PET-OMat-S (machine-learned potential) run on Ni1 Si1 V1 [F-43m] finished: shear modulus (VRH average) = 72.45 GPa, Hill Young's modulus E_H = 188.5 GPa, elastic constant C11 = 237.8 GPa, elastic constant C12 = 118.1 GPa, elastic constant C44 = 82.33 GPa
MACE-MPA-0 (machine-learned potential) run on Ca1 Cu4 Zn1 [P-6m2] finished: shear modulus (VRH average) = 35.60 GPa, Hill Young's modulus E_H = 92.69 GPa, maximum phonon frequency at Γ (simulation cell) = 229.7 cm-1, E_mix (ref. CaCu5 and CaZn5, both P6/mmm) = -5.363 meV atom⁻¹, ν_VRH = 0.302, longitudinal sound speed in the polycrystalline material = 4.458 km/s
Stillinger-Weber (force field) run on Cd6 Hg1 Se8 Zn1 [P1] finished: shear modulus (VRH average) = 29.60 GPa, Hill Young's modulus E_H = 75.33 GPa, maximum phonon frequency at Γ (simulation cell) = 297.8 cm-1, E_mix (ref. Cd3ZnSe4 and Cd3HgSe4, both Pc) = 0.181 meV atom⁻¹, ν_VRH = 0.272, longitudinal sound speed in the polycrystalline material = 3.963 km/s
r2SCAN+rVV10 run on Mo1 Se2 Te2 W1 [P-6m2] finished: shear modulus (VRH average) = 33.38 GPa, Hill Young's modulus E_H = 80.35 GPa, elastic constant C11 = 164.2 GPa, elastic constant C12 = 37.09 GPa
PET-OMat-S (machine-learned potential) run on Cu1 Ir3 [Pm-3m] finished: shear modulus (VRH average) = 78.70 GPa, Hill Young's modulus E_H = 214.2 GPa, maximum phonon frequency at Γ (simulation cell) = 189.6 cm-1, mixing energy relative to Ir and Cu in the Fm-3m structure = 226.9 meV atom⁻¹, ν_VRH = 0.361, longitudinal sound speed in the polycrystalline material = 4.380 km/s
DFT (LDA) run on B1 PbS (remark: doubtful) finished: shear modulus (VRH average) = 36.69 GPa, Hill Young's modulus E_H = 92.91 GPa, elastic constant C11 = 163.4 GPa, elastic constant C12 = 17.66 GPa, elastic constant C44 = 22.29 GPa, ν_VRH = 0.266 [experiment: shear modulus = 31.9 GPa (galena, 298 K, Voigt-Reuss-Hill average), Young's modulus = 70.2 GPa (300 K, from measured sound speeds, ultrasonic pulse-echo), C11 = 124 GPa (300 K), C12 = 29.8 GPa (cubic), C44 = 25 GPa (galena, single crystal, 298 K), Poisson's ratio = 0.28 (rock salt, ultrasonic sound velocity)]
SevenNet-0 (machine-learned potential) run on Ba1 F7 H1 Pb2 Sr1 [Amm2] finished: shear modulus (VRH average) = 21.12 GPa, Hill Young's modulus E_H = 55.99 GPa, maximum phonon frequency at Γ (simulation cell) = 848.4 cm-1, E_mix (ref. Sr3BaHF7 and Pb3BaHF7, both Amm2) = -13.81 meV atom⁻¹, ν_VRH = 0.326, longitudinal sound speed in the polycrystalline material = 3.718 km/s
PET-OMat-S (machine-learned potential) run on Si3GeCSn [Cm] finished: shear modulus (VRH average) = 38.12 GPa, Hill Young's modulus E_H = 99.11 GPa, maximum phonon frequency at Γ (simulation cell) = 692.2 cm-1, ν_VRH = 0.300, Vickers hardness (empirical model) = 5.756 GPa, longitudinal sound speed in the polycrystalline material = 5.673 km/s
PET-MAD-S 1.6 (machine-learned potential) run on TaNbC [P3m1] finished: shear modulus (VRH average) = 94.39 GPa, Hill Young's modulus E_H = 249.6 GPa, elastic constant C11 = 395.7 GPa, elastic constant C12 = 137.2 GPa, elastic constant C13 = 156.2 GPa, elastic constant C33 = 416.3 GPa
Stillinger-Weber (force field) run on S2 Se1 Te3 Zn6 [P-4m2] finished: shear modulus (VRH average) = 33.17 GPa, Hill Young's modulus E_H = 87.97 GPa, elastic constant C11 = 147.7 GPa, elastic constant C12 = 55.02 GPa, elastic constant C13 = 64.37 GPa, elastic constant C33 = 103.8 GPa
SevenNet-0 (machine-learned potential) run on ordered CdSe0.5S0.5 [P-4m2] finished: shear modulus (VRH average) = 14.00 GPa, Hill Young's modulus E_H = 38.23 GPa, E_mix (ref. CdS and CdSe, both F-43m) = 3.215 meV atom⁻¹
PET-OMat-S (machine-learned potential) run on ordered Ta0.5Nb0.5Ru [P2/m] finished: shear modulus (VRH average) = 80.72 GPa, Hill Young's modulus E_H = 217.0 GPa, ν_VRH = 0.344, longitudinal sound speed in the polycrystalline material = 5.258 km/s, aggregate shear-wave velocity V_S = 2.564 km/s, Debye characteristic temperature from elastic data = 339.7 K
PET-MAD-S 1.6 (machine-learned potential) run on Ge2 Ir1 Pt1 [Pmc21] finished: shear modulus (VRH average) = 64.78 GPa, Hill Young's modulus E_H = 168.8 GPa
PET-OMAD-S (machine-learned potential) run on Sc2YInAl2N6 [P1] finished: shear modulus (VRH average) = 52.21 GPa, Hill Young's modulus E_H = 139.9 GPa, maximum phonon frequency at Γ (simulation cell) = 704.9 cm-1, E_mix (ref. ScInAlN3 and ScYAlN3, both Cc) = 5.908 meV atom⁻¹
MACE-MPA-0 (machine-learned potential) run on C3 Hf1 Ta2 [P-3m1] finished: shear modulus (VRH average) = 227.4 GPa, Hill Young's modulus E_H = 561.6 GPa, elastic constant C11 = 640.8 GPa, elastic constant C12 = 193.5 GPa, elastic constant C13 = 217.8 GPa, elastic constant C33 = 638.0 GPa
PET-OMat-S (machine-learned potential) run on PdAs2 [C2/c] finished: shear modulus (VRH average) = 33.30 GPa, Hill Young's modulus E_H = 87.05 GPa, ν_VRH = 0.307, longitudinal sound speed in the polycrystalline material = 4.162 km/s, aggregate shear-wave velocity V_S = 2.196 km/s, Debye characteristic temperature from elastic data = 266.9 K
PET-MAD-S 1.6 (machine-learned potential) run on In8Al2P6Sb3As [Pm] finished: shear modulus (VRH average) = 26.82 GPa, Hill Young's modulus E_H = 69.71 GPa, maximum phonon frequency at Γ (simulation cell) = 371.1 cm-1, E_mix (ref. In4AlP3As2 and In4AlP3Sb2, both R3m) = -0.164 meV atom⁻¹, ν_VRH = 0.299, Vickers hardness (empirical model) = 4.050 GPa
MACE-MPA-0+D3(BJ) (machine-learned potential) run on Hf1 N2 S1 Zr1 [Cm] finished: shear modulus (VRH average) = 59.47 GPa, Hill Young's modulus E_H = 159.3 GPa, maximum phonon frequency at Γ (simulation cell) = 598.5 cm-1, ν_VRH = 0.340, longitudinal sound speed in the polycrystalline material = 5.570 km/s, aggregate shear-wave velocity V_S = 2.745 km/s
PET-OMat-S (machine-learned potential) run on MnNiAs2O6 [R3m] finished: shear modulus (VRH average) = 36.82 GPa, Hill Young's modulus E_H = 95.16 GPa, elastic constant C11 = 164.3 GPa, elastic constant C12 = 75.52 GPa, elastic constant C13 = 34.16 GPa, elastic constant C33 = 104.0 GPa
DFT (LDA) run on GeSi3 [C2/m] finished: shear modulus (VRH average) = 64.01 GPa, Hill Young's modulus E_H = 155.7 GPa, ν_VRH = 0.216, Vickers hardness (empirical model) = 9.666 GPa, longitudinal sound speed in the polycrystalline material = 7.378 km/s, aggregate shear-wave velocity V_S = 4.441 km/s
DFT-PBEsol run on Al2 In1 O6 Sc1 [R3] finished: shear modulus (VRH average) = 97.07 GPa, Hill Young's modulus E_H = 251.4 GPa, elastic constant C11 = 357.5 GPa, elastic constant C12 = 159.1 GPa, elastic constant C13 = 120.0 GPa, elastic constant C33 = 330.1 GPa
MACE-MPA-0 (machine-learned potential) run on Ag1 Cd3 Ni2 Pt1 Sn3 [Pm] finished: shear modulus (VRH average) = 25.18 GPa, Hill Young's modulus E_H = 68.03 GPa, maximum phonon frequency at Γ (simulation cell) = 181.9 cm-1, E_mix (ref. Pt2Ni2Cd3Sn3 and Ag2Ni2Cd3Sn3, both Pm) = 5.338 meV atom⁻¹, ν_VRH = 0.351, longitudinal sound speed in the polycrystalline material = 3.442 km/s
PET-OMat-S+D3(BJ) (machine-learned potential) run on Bi2 Sb4 Se6 Te3 [C2/m] finished: shear modulus (VRH average) = 18.60 GPa, Hill Young's modulus E_H = 47.37 GPa, ν_VRH = 0.274
PET-MAD-S 1.6 (machine-learned potential) run on ZrTiSiGe [P21/m] finished: shear modulus (VRH average) = 75.29 GPa, Hill Young's modulus E_H = 188.4 GPa
MACE-MPA-0 (machine-learned potential) run on C2 Ge1 Si4 Sn1 [Pm] finished: shear modulus (VRH average) = 41.61 GPa, Hill Young's modulus E_H = 109.3 GPa, maximum phonon frequency at Γ (simulation cell) = 604.0 cm-1, E_mix (ref. Si2CGe and Si2CSn, both Pmn21) = 5.864 meV atom⁻¹
PET-MAD-S 1.6 (machine-learned potential) run on B1 ScN finished: shear modulus (VRH average) = 171.0 GPa, Hill Young's modulus E_H = 400.3 GPa, elastic constant C11 = 423.4 GPa, elastic constant C12 = 91.72 GPa, elastic constant C44 = 174.6 GPa, ν_VRH = 0.170
GFN1-xTB (tight binding) run on Ga5 In2 P7 [R3m] finished: shear modulus (VRH average) = 35.53 GPa, Hill Young's modulus E_H = 91.36 GPa, elastic constant C11 = 121.9 GPa, elastic constant C12 = 46.05 GPa, elastic constant C13 = 41.16 GPa, elastic constant C33 = 139.4 GPa
MACE-MPA-0 (machine-learned potential) run on B1 PbTe finished: shear modulus (VRH average) = 20.38 GPa, Hill Young's modulus E_H = 51.97 GPa, elastic constant C11 = 91.38 GPa, elastic constant C12 = 12.10 GPa, elastic constant C44 = 12.61 GPa, ν_VRH = 0.275 [experiment: shear modulus = 23.1 GPa, Young's modulus = 58 GPa, C11 = 107.95 GPa (single crystal, 303.2 K), C12 = 7.64 GPa (altaite, 298 K), C44 = 13.43 GPa (rock salt, 300 K), Poisson's ratio = 0.28 (rock salt, ultrasonic sound velocity)]
DFT-PBE run on InSb-I (remark: doubtful: the k-mesh, or the interpolation on it, may be too coarse) finished: shear modulus (VRH average) = 13.74 GPa, Hill Young's modulus E_H = 36.64 GPa, elastic constant C11 = 50.23 GPa, elastic constant C12 = 29.96 GPa, elastic constant C44 = 16.84 GPa, ν_VRH = 0.334 [experiment: shear modulus = 23 GPa (isotropic average), Young's modulus = 61.9 GPa (zincblende, isotropic polycrystal average), C11 = 67.2 GPa (ZnS type, single crystal, adiabatic), C12 = 36.45 GPa (single crystal, 300 K), C44 = 30.71 GPa (single crystal, 300 K), Poisson's ratio = 0.298 (isotropic average of measured elastic constants)]
PET-OMAD-S (machine-learned potential) run on ordered Zr0.5Ti0.5Si [Pmn21] finished: shear modulus (VRH average) = 93.12 GPa, Hill Young's modulus E_H = 229.1 GPa
DFT (LDA) run on SnI2 [R-3m] finished: shear modulus (VRH average) = 7.54 GPa, Hill Young's modulus E_H = 19.65 GPa, elastic constant C11 = 31.19 GPa, elastic constant C12 = 12.08 GPa, elastic constant C13 = 10.65 GPa, elastic constant C33 = 22.68 GPa
SevenNet-l3i5 (machine-learned potential) run on C1 Ge1 Si2 [P-4m2] finished: shear modulus (VRH average) = 45.51 GPa, Hill Young's modulus E_H = 119.7 GPa, ν_VRH = 0.315, longitudinal sound speed in the polycrystalline material = 6.688 km/s, aggregate shear-wave velocity V_S = 3.473 km/s, Debye characteristic temperature from elastic data = 464.2 K